Formula & Space group & System & Functional & Remark & Result & experiment \\
\hline
MoWSe2Te2 & P3m1 & +1.5% uniaxial strain along [11-20] & RPBE & - & direction-averaged hole mass m_h (harmonic mean) 1.058 m_e & - \\
AlIn3Y2N6 & Cm & on the lattice of Y2Sc3AlN6 & r2SCAN & doubtful & direction-averaged hole mass m_h (harmonic mean) 0.369 m_e & - \\
GeSb2STe3 & Imm2 & - & mBJ & doubtful: the gap is so narrow that the bands may be crossed or inverted & calculated minimum direct band gap 0.037 eV & - \\
TaTiC2 & P4/mmm & - & SevenNet-0 (machine-learned potential) & - & elastic stiffness constant C44 97.99 GPa; Poisson's ratio (Voigt–Reuss–Hill average) 0.295; polycrystalline longitudinal sound velocity 6.851 km/s; polycrystalline shear wave velocity 3.692 km/s; Debye temperature Θ_D from the average sound velocity 555.8 K & - \\
SnSi5C6 & P3m1 & -1.6% biaxial strain in the (0001) plane & PBE & - & volume 11 Å3/atom & - \\
GaAl3N4 & Pm-3m & +2.25% biaxial strain in the (001) plane, other dimensions held & GW (G0W0@PBEsol) & - & calculated minimum direct band gap 3.024 eV & Al0.75Ga0.25N (alloy, wurtzite, P63mc): band gap = 5.25 eV (film, 300 K, deep-UV photoluminescence) \\
Ti3PtGe4 & Pm & - & MS2 & - & electronic DOS in a window of about ±0.2 eV centered on the Fermi energy 0.475 states/eV per atom & - \\
MoTiSSe3 & P3m1 & - & PBE+D3(BJ) & - & a-axis length 3.319 Å; unit cell dimension c 24.75 Å; ρ_calc 5.808 g/cm^3; average nearest-neighbour interatomic distance 2.496 Å; d_min(Se–first shell) 2.527 Å; longest center-to-vertex distance in the Se coordination polyhedron 2.560 Å & - \\
Al3NiPt & P3m1 & at 16 GPa & r2SCAN & - & ΔV/V_0 -8.246 % & - \\
Mo3MnP4 & P-6m2 & at 5 GPa & r2SCAN & - & total magnetic moment per atom 0.1 μB per atom & - \\
LuY2LaO6 & Pm & - & PBE & - & effective mass of electrons 1.15 m_e & - \\
SiGe & P6_3mc & - & r2SCAN & without LO-TO splitting & maximum zone-center phonon frequency (no LO-TO splitting) 490 cm^-1 & Si0.5Ge0.5 (diamond-type random alloy, Fd-3m): highest zone-centre phonon = 490 cm⁻¹ (film, 300 K, Raman scattering) \\
antiperovskite Sc3InC & Pm-3m & - & PBEsol & doubtful & electronic DOS in a window of about ±0.2 eV centered on the Fermi energy 0.150 states/eV per atom & - \\
CoRuLu2C2 & Pmmm & - & MACE-MPA-0 (machine-learned potential) & - & volume 15 Å3/atom & - \\
Sn3HfS8 & Cmmm & at 1.5 GPa & PBEsol & - & volume 22 Å3/atom & - \\
TlS2VO8 & P-1 & - & r2SCAN & - & highest spin magnetic moment among all atomic sites 1.860 μ_B & - \\
In2AgKSe4 & I-4 & at 4 GPa & SevenNet-l3i5 (machine-learned potential) & - & volume 26 Å3/atom & - \\
Ge3Si3N8 & Cc & +3% biaxial strain in the (010) plane & PBE & - & volume 12 Å3/atom & - \\
hcp Sn & P63/mmc & - & PBE+D2 & - & electronic DOS in a window of about ±0.2 eV centered on the Fermi energy 0.557 states/eV per atom; E − E_β-Sn 37.22 meV atom⁻¹ & - \\
cubic PbCsBr3 & - & - & GW (G0W0@PBE) & - & calculated electronic band gap 2.7 eV & - \\
half-Heusler CoTiSb & - & +2.4% uniaxial strain along [110], other dimensions held & optB88-vdW & - & calculated electronic band gap 0.9 eV & - \\
Zn2CdTe3 & Cm & Cm order with 50% unlike pairs & PBE & - & ρ_calc 5.472 g/cm^3; average nearest-neighbour interatomic distance 2.706 Å; a-axis length 16.61 Å; unit-cell edge length b 4.459 Å; unit cell dimension c 10.65 Å; lattice angle β of the conventional cell 105.7 ° & - \\
NbCo & Pm-3m & - & PBEsol & doubtful & electronic DOS in a window of about ±0.2 eV centered on the Fermi energy 1.039 states/eV per atom & - \\
Co4ScSi & P-6m2 & -2.4% biaxial strain in the (0001) plane & PBE & - & out-of-plane strain ε_⊥ for the (0001) orientation 2.085 % & - \\